First-principles data

crystal & space group & system & theory & result & lab value \\
\hline
gamma-BiB3O6 & P21/c & - & r²SCAN & volume 9.1 Å³/atom & BiB3O6 (C2): volume = 11.13 Å³/atom (diffraction) \\
crystal of ZnTe with arsenic doping of 10^19.2 per cm³, thermally annealed at 375 °C following 900 °C growth at anion share 0.1 under hydrogen at 10^0 bar & - & - & r²SCAN & log10 of the holes per cm³ 19.20; log10 of the compensating charge per cm³ 14.13; supersaturation -0.601 eV & - \\
SrMgS2 & R-3m & - & r²SCAN & energy of formation -1.99 eV/atom & - \\
Li2BaSnS4 & I-42m & - & r²SCAN+rVV10 & density 3.51 g/cm³; energy above competing phases -35 meV/atom; cohesive energy 4.12 eV/atom & density = 3.52 g/cm³ (tetragonal, calculated from X-ray cell) \\
Cu₁₃Sr₄ & R-3m & - & GGA-PBE & density 5.53 g/cm³; cohesive energy 3.08 eV/atom; states at Fermi level 0.45 per eV per atom & - \\
Li2MgO2 & P-3m1 & - & HSE & computed least direct gap 6.82 eV & - \\
scrutinyite (O₂Pb) & - & (110) slab & optB86b-vdW & surface energy 0.89 J/m2 & - \\
AuI₄KO₁₂ & P-1 & - & r²SCAN & density 5.32 g/cm³; energy above competing phases 37 meV/atom; cohesive energy 2.83 eV/atom & - \\
AuBe₃Pt₂Rh₄ & P4mm & - & GGA-PBEsol & density 13.84 g/cm³; states at Fermi level 1.07 per eV per atom & - \\
BaAgScTe3 & Pnma & - & r²SCAN+rVV10 & volume 30.8 Å³/atom & - \\
S₄Sn₃Sr & Cm & - & r²SCAN & density 4.53 g/cm³; energy above competing phases 2 meV/atom; cohesive energy 3.91 eV/atom & - \\
BaKO₇ScSi₂ & P2₁/m & - & r²SCAN & volume 13.9 Å³/atom & - \\